Within GGA-PBEsol, Ti10AlGa [#12] is found to have a V/N of 16.2 Å3/atom.

TaRu2 [#187] was studied in LDA, where its V/N equals 14.5 Å3/atom.

Within LAK, Zn4HgO5 [I4/m] is found to have a V/N of 11.2 Å3/atom.

Within MACE-MPA-0 (machine-learned potential), CdHgO2 [P63/mmc] is found to have a V/N of 17.3 Å3/atom. In experiments on CdHgO2 (C2/m), the volume is 15.04 Å³/atom (diffraction).

Within r²SCAN, Ti3Ru [#63] is found to have a V/N of 15.6 Å3/atom.

Within rev-vdW-DF2, AsH [Ama2] (remark: doubtful: it relaxed to a cell whose proportions differ from the given one's by over 8%) is found to have a V/N of 16.4 Å3/atom.

Zr2Fe2Al [#71] (-3% [100] uniaxial strain) was studied in EAM (force field), where its V/N equals 16.5 Å3/atom.

Within PET-OMat-S (machine-learned potential), IrGe2 [#191] is found to have a V/N of 16.4 Å3/atom.

Within BEEF-vdW, Ta5MoN6 [#189] is found to have a V/N of 10.9 Å3/atom.

Within r²SCAN, In3Al4P7 [#160] (+3.6% [1-100] uniaxial strain) is found to have a V/N of 23.1 Å3/atom.

Within r²SCAN, ScZr4In [#65] is found to have a V/N of 23.0 Å3/atom.

Within MS-PBEl, LaPtInGa2 [#22] is found to have a V/N of 20.7 Å3/atom.